Q: What does HSE06 hybrid DFT give for the SnSrRb₂Te₄(001) surface (I-42m) (d_slab = 8.0 Å)?
A: The calculated smallest direct gap is 1.826 eV.

Task: estimate the GGA-PBEsol result for a neutral As-site vacancy (site 6 of 6) in Al₅Ga₃As₈ (Cm) (pure-element reservoirs, 32-atom supercell).
Answer: formation energy 3.67 eV

Q: What does HLE17 give for a two-dimensional crystal of aluminum selenide (Al₂Se₃) (P3m1) (1L) (remark: doubtful)?
A: The electron affinity is 5.79 eV.

Q: What does r²SCAN+SOC give for the Sc₂Sb(101) surface (P4/nmm) (d_slab = 14.7 Å) (remark: doubtful: it includes the strain energy of another functional's geometry)?
A: The surface energy is 1.54 J/m2.

Task: estimate the r²SCAN+D3(BJ)-ATM+SOC result for the AlMoNbTi(110) surface (P4mm) (d_slab = 4.6 Å).
Answer: work function 4.82 eV

Task: estimate the r²SCAN+SOC result for In3GaS4Te2 (Cm).
Answer: density of states within about 0.4 eV of the Fermi level 0.057 states/eV per atom

Q: What does PBEsol+SOC give for the (0001) surface of Fe3Ni (R-3m) (5.7 Å film)?
A: The density of states within about 0.2 eV of the Fermi level is 1.124 states/eV per atom, the largest spin moment on one atom is 2.951 μB and the largest orbital moment on one atom, in size is 0.073 μB.

Q: What does r2SCAN meta-GGA give for Au₃Cu (P6₃/mmc)?
A: The volume is 16.2 Å³/atom.
Experimentally, Au3Cu (Pm-3m) has a volume of 15.76 Å³/atom (diffraction).

Task: estimate the r²SCAN-L result for La substituting for Y in HfY₂N₃ (I4/mmm) (substituted fraction x = 1/10) (remark: doubtful: it includes the strain energy of another functional's geometry).
Answer: substitution energy 1.57 eV

Task: estimate the r2SCAN meta-GGA result for Si substituting for Ga (site 3 of 3) in In5Ga3Sb8 (P1) (1 in 6) (remark: doubtful).
Answer: substitution energy 1.39 eV

Q: What does GGA-PBEsol give for RuNb₂Zr₂ (R3m)?
A: The density of states within about 0.4 eV of the Fermi level is 0.964 states/eV per atom and the energy of mixing from Zr4Ru and Nb4Ru in the R-3m structure is 62.69 meV/atom.

Q: What does GGA-PBEsol give for Li substituting for Ga in GaMn₄Hf (F-43m) (substituted fraction x = 1/4)?
A: The density of states within about 0.4 eV of the Fermi level is 1.257 states/eV per atom, the spin polarisation near the Fermi level is 1.84 %, the net spin moment of the cell is 0.427 μB and the largest spin moment on one atom is 0.227 μB.

Q: What does GGA-PBEsol give for Zn substituting for Li in HgLiCsSe₂ (I-4m2) (substituted fraction x = 1/5)?
A: The substitution energy is 2.01 eV.

Task: estimate the r2SCAN meta-GGA result for a neutral Sb vacancy in a sheet of SbTeCl (36-atom cell) (remark: doubtful).
Answer: electron affinity 5.12 eV

Q: What does r2SCAN meta-GGA give for CaIrNi (C2/m)?
A: The density of states within about 0.4 eV of the Fermi level is 0.675 states/eV per atom.

Task: estimate the r²SCAN+D3(BJ) result for a neutral Lu interstitial in Lu2ZnO4 (C2/m) (28-atom cell).
Answer: net spin moment of the cell 1 μB and largest spin moment on one atom 0.063 μB

Q: What does rVV10 give for Bi substituting for Sn (next to 1 S and 5 Se) in VSnS2Se2 (Pm) (25% Bi)?
A: The lattice constant a is 6.653 Å, the lattice constant b is 3.629 Å, the lattice constant c is 11.61 Å, the mean distance from the doped site to its 6 nearest neighbours is 2.835 Å and the change in volume per atom is 1.542 %.

Q: What does r²SCAN+SOC give for NbPtGe (Pnma)?
A: The formation energy is -0.57 eV/atom.

Task: estimate the SCAN+rVV10 result for CuNiTe (P4/nmm).
Answer: density of states within about 0.2 eV of the Fermi level 0.465 states/eV per atom

Task: estimate the GGA-PBEsol result for In₃NSb₂ (I-4m2).
Answer: volume 26.9 Å³/atom

Q: What does r2SCAN meta-GGA give for the Sn₅STe₄(11-20) surface (R-3m) (d_slab = 8.8 Å)?
A: The electron affinity is 3.87 eV.

Q: What does SOGGA give for a neutral Sn-on-Cd antisite in CdSnBi2 (I-42d) (32-atom cell, from the pure elements) (remark: doubtful: it includes the strain energy of another functional's geometry)?
A: The formation energy is 0.12 eV.

Q: What does WC give for WNb₃C₄ (R-3m)?
A: The density of states within about 0.2 eV of the Fermi level is 0.371 states/eV per atom.

Task: estimate the GGA-PBEsol result for vanadium substituting for Nb (next to 12 Co, 1 Nb and 3 W) in Co₈WNb₂Ta (P3m1) (substituted fraction x = 1/6).
Answer: density of states within about 0.4 eV of the Fermi level 1.493 states/eV per atom

Task: estimate the GGA-PBEsol result for the IrZrAs(10-10) surface (P-62m) (d_slab = 5.7 Å).
Answer: mean distance to the nearest neighbour 2.555 Å, distance between the film's outermost nuclei 4.223 Å and shortest distance between two atoms 2.472 Å

Q: What does GGA-PBEsol give for MoV₃B₄ (Pm)?
A: The formation energy is -0.82 eV/atom.

Task: estimate the r²SCAN-L result for a neutral P vacancy in TaPO5 (P4/nmm) (28-atom cell).
Answer: net spin moment of the cell 5 μB

Task: estimate the GGA-PBEsol result for MgCd3HgTe5 (Cm) (remark: without LO-TO splitting).
Answer: highest zone-center phonon 250 cm-1

Task: estimate the GGA-PBEsol result for a neutral W vacancy (site 4 of 4) in W5Mo7 (P2/m) (24-atom cell, Mo-rich).
Answer: formation energy 3.26 eV

Task: estimate the r²SCAN+D3(BJ)-ATM result for a neutral Ag vacancy (site 1 of 2) in Ag2SnAsSe4 (P1) (32-atom cell, from the pure elements) (remark: doubtful: it includes the strain energy of another functional's geometry).
Answer: formation energy 0.32 eV

Task: estimate the HSE06+D3(BJ) result for a neutral F interstitial in SnPt₃SeS₇ (Cm) (24-atom supercell).
Answer: calculated widest gap near the Fermi level 0.992 eV and calculated gap between filled and empty levels 0.000 eV

Q: What does GGA-PBEsol give for PtRhGe (F-43m)?
A: The formation energy is -0.47 eV/atom.